[DFT-PBEsol] orthorhombic ZnMg₂S₂Se (Cmc2₁), (110) slab, t_film = 18.0 Å: computed band gap = 2.79 eV
[DFT (LDA)] AgRhTi₄, (110) thin film, thickness t ≈ 8 Å (remark: doubtful: the cells may be in different spin or electronic states, so their differences needn't come from the stated change): work function = 4.27 eV
[DFT-r2SCAN] monoclinic Cr₅KSe₈ (C2/m), neutral chromium vacancy (site 3 of 3), 28-atom host supercell: net spin moment of the cell = 24 μB, largest spin moment on one atom = 3.037 μB
[DFT (LDA)] tetradymite-type Sb2SeTe2 (R-3m), Ca substituting for Sb, 1 in 14: computed widest gap near the Fermi level = 0.208 eV, computed gap between filled and empty levels = 0.000 eV; vs experimental value: undoped Sb2SeTe2 (R-3m): band gap 0.34 eV (296 K, optical transmission)
[DFT-r2SCAN] triclinic Hg₄MgCa₃As₄ (P1) (remark: doubtful: the gap is so narrow that the bands may be inverted): mean electron effective mass = 0.14 m_e
[DFT-r2SCAN] rhombohedral ordered AlAs₀.₅Sb₀.₅ (R-3m): density of states within about 0.4 eV of the Fermi level = 0.324 states/eV per atom
[DFT-HSE06] CdSn2S3 (Imm2), neutral Cd interstitial, 30-atom cell: computed widest gap near the Fermi level = 0.632 eV, computed gap between filled and empty levels = 0.632 eV
[PET-OMat-S (machine-learned potential)] orthorhombic GaRh₂La₂ (Cmce): lowest optical phonon at the zone centre (negative if imaginary) = 53.55 cm⁻¹
[DFT-HSE06] rhombohedral ScCsS₂ (R3m), (11-20) slab, t_film = 13.4 Å: ionization energy = 4.26 eV
[PET-OMat-S (machine-learned potential)] monoclinic Ni₅CuAg₂Ru₄ (Cm): transverse speed of sound in a polycrystal = 2.270 km/s, elastic Debye temperature = 322.0 K
[DFT-HSE06] monoclinic PdGeBi (C2/m), (100) slab, t_film = 4.4 Å (remark: doubtful: it includes the strain energy of another functional's geometry): surface energy = 0.43 J/m2
[DFT-HSE06] Co₂BaN₂, (101) thin film, thickness ≈ 8 Å, indices referred to the ordered cell, Cu substituted for the outermost Co: largest spin moment on one atom = 1.603 μB
[GAM] cubic NaFr₂AsBr₆ (Fm-3m), (110) slab, t_film = 11.7 Å: electron affinity = 3.56 eV
[SevenNet-l3i5 (machine-learned potential)] orthorhombic NiZrSi₂ (Cmcm), (001) slab, t_film = 7.6 Å: surface energy = 1.34 J/m2
[revTPSS] trigonal Ga₆Nb₁₂BC₅ (P-31m) (remark: doubtful: it includes the strain energy of another functional's geometry): formation energy = -0.65 eV/atom
[PET-OMat-S (machine-learned potential)] orthorhombic MoW₂ (Cmcm): formation energy = -0.01 eV/atom
[DFT-HSE06] rhombohedral InCdSbTe (R3m), arsenic atom occupying an antimony lattice site, substituted fraction x = 1/7: computed widest gap near the Fermi level = 0.668 eV, computed gap between filled and empty levels = 0.668 eV
[SCAN+rVV10] orthorhombic In₂Te (Cmcm), (100) slab, t_film = 8.7 Å: density of states within about 0.2 eV of the Fermi level = 0.325 states/eV per atom
[DD-RSH-CAM] YOCl (R-3m), N substituting for O, 1 in 8 (remark: doubtful): computed widest gap near the Fermi level = 4.482 eV
[DFT-r2SCAN] FrCuAs (C2/m), (010) surface, 6.2 Å film: surface energy = 0.46 J/m2
[DFT-r2SCAN] IrAsTe (P213), (001) surface, 9.2 Å film: surface energy = 1.14 J/m2
[r2SCAN+D3(BJ)] rhombohedral ordered Hf₀.₂₅Zr₀.₇₅Se₂ (R-3m), neutral antisite hafnium on the zirconium sublattice, 24-atom host supercell: mean outward shift of the defect site's first shell of neighbours = -0.018 Å, largest shift of a host atom = 0.019 Å
[rVV10] monoclinic Sb₂AsSe₂ (C2/m), nanosheet, layer number N = 1: formation energy = 0.01 eV/atom
[PBEsol+DMFT] MoPt3 (P63/mmc): largest lasting moment of a d shell in the paramagnet = 0.225 μB, largest instantaneous moment of a d shell = 1.803 μB, mass enhancement of the quasiparticles = 1.122
[DFT-HSE06] tetragonal Al₂Ru (I4/mmm), hafnium atom occupying a ruthenium lattice site, substituted fraction x = 1/9 (remark: doubtful: the moment doesn't fit the electron count, so bands are partly filled on this k-mesh): computed gap between filled and empty levels = 0.000 eV, net spin moment of the cell = 3.499 μB, largest spin moment on one atom = 1.025 μB
[r2SCAN+D3(BJ)] orthorhombic YTeBr (Pmmn), nanosheet, number of layers: 2: cleavage energy = 0.22 J/m2
[vdW-DF2] rhombohedral Zn₂Cd₄Mg₂PTe₇ (R3m), middle impurity pair (remark: doubtful: it includes the strain energy of another functional's geometry): interaction energy of the pair (negative for attraction) = -0.108 eV
[HISS+SOC] orthorhombic CrTa₅ (Cmmm), (100) slab, t_film = 9.2 Å: density of states within about 0.2 eV of the Fermi level = 0.849 states/eV per atom
[TM] tetragonal AuSc₂Mg (P4/mmm): density of states within about 0.4 eV of the Fermi level = 0.706 states/eV per atom
[DFT-PBEsol] Ta4Mo (R-3m), (0001) surface, 14.1 Å film: surface energy = 3.51 J/m2
[DFT-PBEsol] tetragonal In₂ScYN₄ (I-4m2), (100) slab, t_film = 11.8 Å: surface energy = 0.95 J/m2
[DFT-PBEsol] CsAgF3 (Cmmm), neutral Cs vacancy, 30-atom cell, from the pure elements: formation energy = 4.91 eV